We ran PBEsol on PtRh4 (space group I4/m) and found that its density of states within about 0.2 eV of the Fermi energy is 1.410 states/eV per atom, its modulus of rigidity (Hill average) is 160.8 GPa, its isotropic Young's modulus in the Voigt–Reuss–Hill (VRH) scheme is 408.3 GPa, its elastic stiffness c11 is 484.4 GPa, its elastic stiffness c12 is 186.9 GPa and its elastic stiffness c13 is 214.5 GPa. We ran PET-OMAD-S+D3(BJ) (machine-learned potential) on wurtzite gallium monophosphide (space group No. 186) (at 6 GPa) and found that its atomic volume is 18.4 Å^3/atom. Experimentally, GaP (F-43m) at ambient pressure has a volume of 20.24 Å³/atom (diffraction). When AlB2N2P (space group No. 44) is calculated with HSE06, the atomic volume is 8.9 Å^3/atom. We ran PBEsol on YInHf2O7 (space group No. 74) and found that its elastic-constant Debye temperature TD is 456.6 K. We ran MS1 on Ti2TaVN2 (space group No. 99) (-1.5% biaxial strain in the (100) plane) and found that its atomic volume is 11.7 Å^3/atom. When FeSi-type manganese silicide is calculated with HSE06, the density of states within about 0.2 eV of the Fermi energy is 0.303 states/eV per atom, the spin polarisation near the Fermi level is -11.12 % and the maximum atom-resolved spin moment is 2.810 μ_B. Experiment gives it an ordered moment of 0.4 μB (for Mn, roughly, in the limit of 0 K). When Sn3Ge3SeS3Te2 (space group No. 1) (P1 order with 38% unlike pairs) is calculated with PBEsol, the density is 5.753 g/cc, the nearest-neighbor distance averaged over all atoms is 2.685 Å, the cell parameter a is 8.117 Å, the cell length b is 8.195 Å and the c lattice constant is 9.169 Å. We ran GFN1-xTB (tight binding) on TiMoS3Se (space group No. 160) (remark: doubtful: it relaxed to a cell whose proportions differ from the given one's by over 8%; without LO-TO splitting) and found that its highest optical phonon frequency at Γ is 356 cm-1.